| Crystal | Symmetry | System | measured | Functional | Remark | Result |
|---|---|---|---|---|---|---|
| orthorhombic Mg3HgO4 | Cmmm, #65 | neutral mercury vacancy (V_Hg), 32 atoms per supercell, pure elements as reference | - | PBE+D3(BJ) | doubtful: it includes the strain energy of another functional's geometry | defect formation energy 2.93 eV |
| trigonal In3P2Sb | P3m1, #156 | neutral antimony vacancy (V_Sb), calculated in a cell of 24 atoms | - | PBEsol | - | average outward displacement of the defect's nearest neighbors -0.247 angstrom; greatest distance moved by any host atom 0.487 angstrom |
| hexagonal BAs | P-6m2, #187 | - | BAs (F-43m): volume 13.63 Å³/atom (diffraction) | LDA | - | average volume per atom 17.6 A^3/atom |
| In2GaAlN4 | P21 | Fe substituting for Ga, 1 in 4 | - | PBE | - | total spin magnetic moment of the cell 5 μB; maximum spin magnetic moment on a single atom 3.773 μB |